Computed values

At the r2SCAN+rVV10 level, Ca (space group I4/mmm, No. 139) shows a density of electronic states g(E) within roughly 0.2 eV on either side of the Fermi level of 1.357 states/eV per atom, a mean Fermi velocity ⟨v_F⟩ of 4.065 10⁵ m/s, an elastic stiffness constant C11 of 17.28 GPa, an elastic stiffness constant C12 of 23.98 GPa, an elastic stiffness constant C13 of 14.79 GPa and an elastic stiffness constant C33 of 18.21 GPa.

At the SOGGA level, CoNi3Ru6 (space group P4mm, No. 99) (under biaxial strain of -1.2% in the (001) plane) shows a density of electronic states g(E) within roughly 0.2 eV on either side of the Fermi level of 1.335 states/eV per atom and a degree of spin polarisation around E_F of -4.52 %.

At the rMS-RPBEl level, BiCoTi6 (space group Pm-3, No. 200) (external pressure of 6 GPa) (remark: doubtful: the average over energy may be far from the value at the Fermi level itself, and can even change the other way) shows a density of electronic states g(E) within roughly 0.2 eV on either side of the Fermi level of 1.076 states/eV per atom.

According to DFT (PBEsol), MnNi2Ta (space group P4/mmm, No. 123) has a density of electronic states g(E) within roughly 0.2 eV on either side of the Fermi level of 0.564 states/eV per atom, a mean Fermi velocity ⟨v_F⟩ of 3.433 10⁵ m/s, a degree of spin polarisation around E_F of -55.11 % and a maximum local spin moment of 1.823 μB.

At the r2SCAN meta-GGA level, Ir5Pd (space group Cmmm, No. 65) shows a density of electronic states g(E) within roughly 0.2 eV on either side of the Fermi level of 1.070 states/eV per atom.

At the LAK level, TiPtNiZn (space group I-4m2) shows a density of electronic states g(E) within roughly 0.2 eV on either side of the Fermi level of 0.346 states/eV per atom and a mean Fermi velocity ⟨v_F⟩ of 2.120 10⁵ m/s.

At the DFT (PBEsol) level, MoCo3Si4 (space group R3) (-0.5% biaxial strain in the (0001) plane) shows a density of electronic states g(E) within roughly 0.2 eV on either side of the Fermi level of 0.743 states/eV per atom, a strain energy of 0.626 meV/atom and a half-trace of the in-plane stress tensor (compression negative) of -1.683 GPa.

At the HSE06 hybrid DFT level, AlCu4Ni2 (space group R3m, No. 160) (under biaxial strain of -1.6% in the (0001) plane) shows a density of electronic states g(E) within roughly 0.2 eV on either side of the Fermi level of 0.275 states/eV per atom and a maximum local spin moment of 1.076 μB.

At the r2SCAN meta-GGA level, Ni6CuGe (space group P-6m2) (+1% uniaxial strain along [1-100]) shows a density of electronic states g(E) within roughly 0.2 eV on either side of the Fermi level of 0.943 states/eV per atom, a degree of spin polarisation around E_F of -60.65 % and a maximum local spin moment of 0.431 μB.

At the DFT (PBEsol) level, InNi3 (space group P63/mmc, No. 194) shows a density of electronic states g(E) within roughly 0.2 eV on either side of the Fermi level of 1.108 states/eV per atom, a degree of spin polarisation around E_F of -39.37 % and a maximum local spin moment of 0.180 μB.

According to DFT (PBEsol), Heusler AlCo2Nb (space group Fm-3m, No. 225) has a density of electronic states g(E) within roughly 0.2 eV on either side of the Fermi level of 0.377 states/eV per atom, a mean Fermi velocity ⟨v_F⟩ of 2.996 10⁵ m/s and a maximum local spin moment of 0.993 μB. Experimentally, AlCo2Nb (Fm-3m) has an ordered moment of 0.67 μB (for Co).

According to v2-sregTM, Sr2MgPd4Sb3 (space group P-4m2) (+3.6% biaxial strain in the (100) plane, other dimensions held) has a density of electronic states g(E) within roughly 0.2 eV on either side of the Fermi level of 0.454 states/eV per atom.